MACE-MPA-0 (machine-learned potential) gives hexagonal AgHF2 (silver hydrogen fluoride) (P63/mmc) (+0.8% biaxial strain in the (0001) plane) a cell volume per atom of 15.3 Å3/atom.
DFT-PBEsol predicts that tetragonal CaPd2GeSi (P4/nmm) has a cell volume per atom of 17.8 Å3/atom.
As measured, ZnTe (F-43m) has a volume of 28.22 Å³/atom (diffraction). N12-SX predicts that rocksalt zinc telluride (Fm-3m) has a cell volume per atom of 22.9 Å3/atom.
DFT-PBEsol predicts that HfTi5Fe4Cu2 (I4/mmm) has a cell volume per atom of 13.4 Å3/atom.
DFT-r2SCAN predicts that CdZnGeSe4 (I-4) has a cell volume per atom of 25.7 Å3/atom.
DFT-r2SCAN predicts that Sc4Sn3Ge (Pmm2) has a cell volume per atom of 22.7 Å3/atom.
PET-OMAD-S (machine-learned potential) gives MgCdScN (P21/m) (Pm order with 56% unlike pairs) a cell volume per atom of 17.4 Å3/atom.
HSE12s gives rhombohedral MnIr2Sn4 (R-3m) (remark: not the ground state; doubtful: it relaxed to a cell whose proportions differ from the given one's by over 8%) a cell volume per atom of 20.0 Å3/atom.
MACE-MPA-0 (machine-learned potential) gives orthorhombic Lu2Cu2SrPbS6 (Amm2) a cell volume per atom of 21.2 Å3/atom.
SevenNet-0 (machine-learned potential) gives orthorhombic Cr3Ni (Cmmm) (remark: doubtful: it relaxed to a cell whose proportions differ from the given one's by over 8%) a cell volume per atom of 11.4 Å3/atom.
Experimentally, Mo6Co7 (R-3m) has a volume of 12.90 Å³/atom (diffraction). r2SCAN+rVV10 gives Mo6Co7 μ phase a cell volume per atom of 12.7 Å3/atom.
DFT-r2SCAN predicts that trigonal SrYZn2Ga2 (P-3m1) has a cell volume per atom of 22.4 Å3/atom.
DFT-r2SCAN predicts that tetragonal Pb2GeO4 (lead orthogermanate) (I4/mmm) has a cell volume per atom of 13.6 Å3/atom.
DFT-PBEsol gives ScIn2SiS2 (C2/c) (at 2 GPa) a cell volume per atom of 20.6 Å3/atom.
PET-MAD-S 1.6 (machine-learned potential) predicts that trigonal TaMoSi2C4 (P3m1) (P3m1 order with 20% unlike pairs) has a cell volume per atom of 11.9 Å3/atom.
DFT-PBEsol predicts that orthorhombic Sn3S (Pmm2) has a cell volume per atom of 26.1 Å3/atom.
DFT-r2SCAN predicts that tetragonal NbCrPt6 (P4/mmm) has a cell volume per atom of 15.4 Å3/atom.
DFT-r2SCAN predicts that orthorhombic OsGa2 (Fddd) has a cell volume per atom of 14.1 Å3/atom.
PET-MAD-S 1.6 (machine-learned potential) predicts that tetragonal Pd5PbAs (P4/mmm) (-2.4% biaxial strain in the (001) plane) has a cell volume per atom of 16.4 Å3/atom.
HSE12s predicts that tetragonal FeMnPt4Ni4 (P4mm) (remark: not the ground state; doubtful: the cell isn't fully relaxed) has a cell volume per atom of 13.9 Å3/atom.
DFT-r2SCAN gives Hg2Pt2Ga (Immm) a cell volume per atom of 18.9 Å3/atom.
MACE-MPA-0 (machine-learned potential) gives rhombohedral CdHfO3 (cadmium hafnate) (R-3) a cell volume per atom of 13.5 Å3/atom.
When unstrained Y2SiO5 (C2/c) is measured, the volume is 13.83 Å³/atom (diffraction). DFT-r2SCAN gives X2-yttrium monosilicate (C2/c) (+2% biaxial strain in the (001) plane) a cell volume per atom of 13.8 Å3/atom.
DFT-PBEsol gives tetragonal Ga2SnTe (I-42d) (+1.5% uniaxial strain along [100]) a cell volume per atom of 29.7 Å3/atom.
PET-OMat-S (machine-learned potential) predicts that monoclinic CoPd3Au2Sn8 (Pm) has a cell volume per atom of 22.0 Å3/atom.
PET-OMat-S (machine-learned potential) gives trigonal LaMnSbO6 (P312) (+1% biaxial strain in the (0001) plane) a cell volume per atom of 13.7 Å3/atom.
DFT-r2SCAN predicts that Sc4SbS2 (Cmcm) (-1.5% biaxial strain in the (001) plane) has a cell volume per atom of 20.1 Å3/atom.
r2SCAN+D3(BJ) predicts that orthorhombic GaB3N4 (Imm2) (at 8 GPa) has a cell volume per atom of 9.1 Å3/atom.
Experimentally, C18H16O4S2 (P21/c) at ambient pressure has a volume of 10.39 Å³/atom (293 K, diffraction). DFT (LDA) predicts that monoclinic C18H16O4S2 (P21/c) (at 4 GPa) has a cell volume per atom of 7.8 Å3/atom.
SevenNet-0 (machine-learned potential) predicts that tetragonal NbW7 (P4/mmm) has a cell volume per atom of 16.4 Å3/atom.
DFT-HSE06 predicts that InAlTe2 (Cm) (+1.5% uniaxial strain along [100]) has a cell volume per atom of 32.7 Å3/atom.
BEEF-vdW gives monoclinic K2TiBr4I2 (C2/m) a cell volume per atom of 37.5 Å3/atom.